DFT results

Mn₂CoSn [F4̄3m, no. 216], -2.4% uniaxial strain along [111] by PBEsol (remark: doubtful) → volume 12.8 Å³/atom
InAl3N3As [R3m] by SCAN+rVV10 → density of states within about 0.2 eV of the Fermi level 0.130 states/eV per atom
Sn₆SiO₈ [F4̄3m, no. 216] by MACE-MPA-0 (machine-learned potential) → bulk modulus 25 GPa
BaScTe₂F [P4/mmm, no. 123] by PBEsol (remark: without LO-TO splitting) → highest zone-center phonon 322 cm-1
Hf₂Ta₂C₃ [I4/mmm, no. 139] by PBEsol → lowest optical phonon at the zone centre (negative if imaginary) 123.1 cm⁻¹, resistivity from phonons at 300 K (in the basal plane) 47.81 μΩ cm, resistivity from phonons at 300 K (along c) 36.09 μΩ cm, electron-phonon coupling constant λ 0.721, electrons' mean free path at 300 K 3.510 nm
MgHg₂Se₂Te [Imm2, no. 44] by PBEsol (remark: without LO-TO splitting) → highest zone-center phonon 276 cm-1
cesium tantalate [R3̄, no. 148] by revTPSS → electron effective mass 0.97 m_e
BeAlB [F4̄3m, no. 216] by HISS → volume 10.0 Å³/atom
In₃Al₄P₄As₃ [R3m, no. 160] by r2SCAN+SOC → electron effective mass 0.36 m_e
InGa₂AlSb₂As₂ [Cm, no. 8], -2% uniaxial strain along [001] by r2SCAN (remark: without LO-TO splitting) → highest zone-center phonon 345 cm-1
ScNb₃Zr₂ [P6̄2m, no. 189] by LDA → density of states within about 0.2 eV of the Fermi level 1.272 states/eV per atom
TiMo₅ [C2/m, no. 12] by HISS → density of states within about 0.2 eV of the Fermi level 0.412 states/eV per atom
MgS2 [Pa-3], +1% biaxial strain in the (001) plane by evGW@r2SCAN (remark: doubtful: the step to a band edge, which was taken from another method's bands, may not hold here) → computed band gap 4.59 eV
CsIrSe₂ [P3̄m1, no. 164] by PBEsol → formation energy -0.60 eV/atom
Cu₂In [C2/c, no. 15], -1.2% biaxial strain in the (010) plane by LDA → density of states within about 0.2 eV of the Fermi level 0.281 states/eV per atom
Si₃Se₄ [Pbam, no. 55] by vdW-DF3-opt1 (remark: doubtful: it relaxed to a cell whose proportions differ from the given one's by over 8%) → volume 21.0 Å³/atom
anatase-type ZrO2 [I41/amd], -1.2% biaxial strain in the (110) plane by PBEsol → energy relative to the unstrained cell 2.342 meV/atom, mean in-plane stress, positive in tension -2.041 GPa
lithium platinate [C2/m, no. 12] by TASK → electron effective mass 1.50 m_e
MnSnF6 [Fm-3m] by r2SCAN (remark: not the ground state) → volume 16.8 Å³/atom [observed: MnSnF6 (R-3): volume = 14.93 Å³/atom (diffraction)]
cuprite (copper(I) oxide), +0.75% uniaxial strain along [111] by rigid-ion Morse (force field) → volume 13.0 Å³/atom [observed: unstrained Cu2O (Pn-3m): volume = 12.96 Å³/atom (diffraction)]
GaAl₅As₆ [P3m1, no. 156] by r2SCAN → density 3.959 g/cm³, mean distance to the nearest neighbour 2.457 Å, lattice constant a 4.014 Å, lattice constant c 19.66 Å, mean distance from the As site to its 4 nearest neighbours 2.458 Å
WVS₃Se [P3m1, no. 156] by r2SCAN+D3(BJ) → density of states within about 0.2 eV of the Fermi level 0.215 states/eV per atom, spin polarisation near the Fermi level -68.18 %, largest spin moment on one atom 0.939 μB
ordered Cd₀.₂₅Mg₀.₇₅O [Cmmm, no. 65] by vdW-DF-cx (remark: doubtful) → hole mass (harmonic mean over directions) 1.054 m_e
In2AlSb3 [Cm] by r2SCANh+SOC → volume 32.9 Å³/atom